Calculated properties

## RbAuSe [#63], +3% biaxial strain in the (001) plane
GGA-PBEsol results
strain energy per atom: 4.246 meV/atom
average in-plane stress (σ_xx + σ_yy)/2 (tensile > 0): 0.683 GPa

## ordered Ge₀.₂₅Si₀.₇₅ [#26], +6.75% shear strain between [001] and [100]
GGA-PBEsol results
strain energy per atom: 13.38 meV/atom
shear component of the stress tensor: 3.065 GPa

## NbCo₂Ni [#25]
GGA-PBE results
cell volume per atom: 13 Å³ per atom

## ordered Cd₀.₅Zn₀.₅S₀.₅Se₀.₅ [#156], at 2 GPa
GGA-PBEsol results
cell volume per atom: 23 Å³ per atom

## FeBr₂, free-standing 2D crystal, +2% biaxial strain in its plane
GGA-PBEsol results
average distance from each atom to its closest neighbor: 2.588 Å
thickness t measured between outermost atomic centres: 2.929 Å
minimum first-shell coordination distance d_min of Fe: 2.588 Å
distance from Fe to its farthest first-shell neighbor: 2.588 Å

## SnGe2O6 [C2], -1% biaxial strain in the (010) plane
PBE0@PBE results
computed E_g^dir: 5.107 eV

## GePbCSn [#25]
SevenNet-0 (machine-learned potential) results
remark: doubtful: it relaxed to a cell whose proportions differ from the given one's by over 8%
E_form: 0.8 eV per atom

## InS, free-standing 2D crystal, +3.2% uniaxial strain in its plane, at right angles to a shortest lattice vector, other dimensions held
LDA results
electron affinity (EA): 4.9 eV

## ordered In₀.₅Ga₀.₅N [#156], P3m1 order with 25% unlike pairs
GGA-PBE results
computed E_gap: 0.3 eV
experiment: In0.5Ga0.5N (alloy, wurtzite, P63mc): band gap 1.75 eV (film, 295 K, optical absorption)

## Na₂CoGaO₄ [#164], at 20 GPa
LDA results
cell volume per atom: 9 Å³ per atom

## CaPt2Al9 [P6/mmm], -1% biaxial strain in the (0001) plane
GGA-PBEsol results
remark: doubtful
D(E) averaged from about 0.4 eV below to about 0.4 eV above E_F: 0.305 states/eV per atom

## Fe2CuPtB4 [Pm]
SCAN results
D(E) averaged from about 0.2 eV below to about 0.2 eV above E_F: 0.376 states/eV per atom
spin polarization near the Fermi level: -22.98 %
largest atomic spin magnetic moment: 1.876 μ_B

## ordered Li₃OCl₀.₅Br₀.₅ [#123]
r²SCAN results
E_form: -1.9 eV per atom

## GaAl2P3 [P3m1]
GGA-PBE results
computed E_gap: 1.6 eV

## K₂FeCoSe₄ [#5], +2.4% biaxial strain in the (001) plane, other dimensions held
GGA-PBE results
average distance from each atom to its closest neighbor: 2.610 Å
minimum first-shell coordination distance d_min of Se: 2.328 Å
distance from Se to its farthest first-shell neighbor: 2.340 Å

## ordered Sn₀.₂₅Si₀.₂₅Ge₀.₅O₂ [#15]
LDA results
remark: doubtful: it includes the strain energy of another functional's geometry
E_form: -2.2 eV per atom

## SrPdZnGe₂ [#119], +3% uniaxial strain along [100]
GGA-PBEsol results
computed E_gap: 0.0 eV

## SrS₂ [#140]
GGA-PBEsol results
ε(0): 10

## orthorhombic ZnGeN2 [Pna21], +3% biaxial strain in the (001) plane, other dimensions held
HSE06@PBE results
computed E_g^dir: 2.753 eV
experiment: unstrained ZnGeN2 (Pna21): band gap 3.2 eV

## ordered InP₀.₅Sb₀.₅ [#156], +1% biaxial strain in the (11-20) plane
MACE-MPA-0 (machine-learned potential) results
cell volume per atom: 31 Å³ per atom

## Fe₅Co₂Pd₂Pt [#38]
GGA-PBEsol results
D_calc: 10.69 g/cm^3
average distance from each atom to its closest neighbor: 2.468 Å
length of lattice vector a: 2.720 Å
lattice constant b: 4.186 Å
c-axis lattice parameter: 21.96 Å
average nearest-neighbor distance at the 12-coordinate Pt site: 2.628 Å

## MnCl2 [C2/m], -1.2% biaxial strain in the (001) plane
LDA results
largest atomic spin magnetic moment: 4.457 μ_B

## Mg₂AgGe [#216]
rSCAN results
D(E) averaged from about 0.2 eV below to about 0.2 eV above E_F: 0.451 states/eV per atom
Fermi velocity averaged over the Fermi surface: 8.671 10⁵ m/s

## Sn₂GeSe₃ [#164]
AM05 results
cell volume per atom: 25 Å³ per atom

## TaTi₂MoCN₃ [#156], on the lattice of TaMoW2CN3
r²SCAN results
electronic density of states at the Fermi level N(E_F): 0.301 states/eV per atom
spin polarization near the Fermi level: -30.04 %
largest atomic spin magnetic moment: 0.603 μ_B

## cubic perovskite BaZrO₃
GGA-PBEsol results
D_calc: 6.240 g/cm^3
average distance from each atom to its closest neighbor: 2.269 Å
length of lattice vector a: 4.191 Å
average nearest-neighbor distance at the 6-coordinate Zr site: 2.095 Å
experiment: density 6.26 g/cm³ (cubic, theoretical (X-ray) density), a = 4.19 Å

## B2AlP2As [P3m1]
PBE0@PBE results
computed E_g^dir: 3.087 eV

## ScGa5N6 [Cm]
LDA results
computed E_g^dir: 2.055 eV

## ordered Hf₀.₂₅Zr₀.₇₅S₂ [#6]
r²SCAN results
remark: doubtful: it includes the strain energy of another functional's geometry
E_form: -1.8 eV per atom

## ordered Ga₀.₅Al₀.₅As₀.₅Sb₀.₅ [#160]
WC results
computed E_gap: 0.0 eV

## TiCoCuAl [#25]
optB86b-vdW results
E_form: -0.2 eV per atom

## ZnSnO₃ [#13], -3% biaxial strain in the (001) plane
MACE-MPA-0+D3(BJ) (machine-learned potential) results
remark: without LO-TO splitting
highest optical phonon frequency at Γ: 648 1/cm